Computed values

Crystal & Symmetry & Case & Theory & Result & experiment \\
\hline
strontium aluminum tantalate & P4/mmm & -0.75% biaxial strain parallel to (110) & r²SCAN & energy relative to the unstrained cell 1.816 meV/atom; mean in-plane stress, positive in tension -2.878 GPa & - \\
SO3 & R-3c & - & PET-OMat-S (machine-learned potential) & volume 8.1 Å³ per atom & SO3 (Pna21): volume 14.34 Å³/atom (diffraction) \\
SnGeO$_4$ & Pmn2$_1$ & +2% [100] uniaxial strain & PBEsol & volume 10.9 Å³ per atom & - \\
B4 zinc monoxide & - & under 20 GPa & PBE & change in volume -11.18 % & - \\